Computed values

According to DFT-r2SCAN, AlN in F-43m (-1% uniaxial strain along [110]) has a mean atomic volume of 10.4 Å3/atom. When unstrained AlN (P63mc) is measured, the volume is 10.43 Å³/atom (diffraction).
According to DFT-PBEsol, monoclinic Cu2Au2Ag in C2/c, monoclinic ((001) biaxial strain, ε = -0.75%) has a mean atomic volume of 14.7 Å3/atom.
According to MACE-MPA-0+D3(BJ) (machine-learned potential), rhombohedral potassium trichloride in R-3m, rhombohedral has a mean atomic volume of 40.9 Å3/atom.
According to DFT (LDA), triclinic Al3InS2Se4 in P1, triclinic has a mean atomic volume of 23.8 Å3/atom.
At the rVV10 level, trigonal Zr4Te7Se in P3m1, trigonal shows a mean atomic volume of 30.8 Å3/atom.
At the SCAN+rVV10 level, trigonal NaGeAs in P3m1, trigonal shows a mean atomic volume of 23.0 Å3/atom.
At the MS2 level, tetragonal MgTiGa2 in P4/mmm, tetragonal (uniaxially strained by +0.8% along [001]) shows a mean atomic volume of 16.2 Å3/atom.
At the rVV10 level, rhombohedral SiSbSe3 in R-3, rhombohedral shows a mean atomic volume of 27.2 Å3/atom.
According to optB88-vdW, RbNaCd2P2 in P4mm has a mean atomic volume of 26.0 Å3/atom.
According to optB88-vdW, Y2S3 in C2/c has a mean atomic volume of 25.4 Å3/atom. When Y2S3 (P21/m) is measured, the volume is 23.57 Å³/atom (293 K, diffraction).
According to GAM, tetragonal YAu3Ge in P4mm, tetragonal has a mean atomic volume of 21.6 Å3/atom.
According to DFT-PBEsol, trigonal YSi2Ge2 in P-3m1, trigonal has a mean atomic volume of 19.6 Å3/atom.
According to DFT (LDA), tetragonal Ba2AuTlO4 in P4/mmm, tetragonal has a mean atomic volume of 19.0 Å3/atom.
According to DFT-HSE06, cubic Zr6GaSi in Pm-3, cubic has a mean atomic volume of 20.4 Å3/atom.
At the rev-vdW-DF2 level, orthorhombic Sr3AsP in Pmmn, orthorhombic shows a mean atomic volume of 32.4 Å3/atom.
At the DFT-r2SCAN level, Sr3S2Te in P-3m1 shows a mean atomic volume of 30.7 Å3/atom.
According to N12, monoclinic Zn4SSeTe2 in Cm, monoclinic (uniaxially strained by -3% along [010]) has a mean atomic volume of 24.1 Å3/atom.
At the BEEF-vdW level, monoclinic InAsSb2Se2Te4 in Pm, monoclinic shows a mean atomic volume of 31.2 Å3/atom.
At the DFT-PBEsol level, orthorhombic NaBiHf2O6 in Imm2, orthorhombic (uniaxially strained by +1% along [001]) shows a mean atomic volume of 13.1 Å3/atom.
At the DFT-r2SCAN level, CoRu3 in P4/mmm shows a mean atomic volume of 12.7 Å3/atom.
According to DFT (LDA), tetragonal Hf2RuZn in P4/mmm, tetragonal has a mean atomic volume of 16.5 Å3/atom.
According to DFT-HSE06, tetragonal YZrIr2Al in I-4m2, tetragonal has a mean atomic volume of 19.8 Å3/atom.
At the DFT-r2SCAN level, hexagonal AgCuAl2O4 in P-6m2, hexagonal ((0001) biaxial strain, ε = +0.5%) shows a mean atomic volume of 10.5 Å3/atom.
At the DFT-PBEsol level, monoclinic VH4O2Br2 in C2/m, monoclinic (remark: not the ground state) shows a mean atomic volume of 15.1 Å3/atom.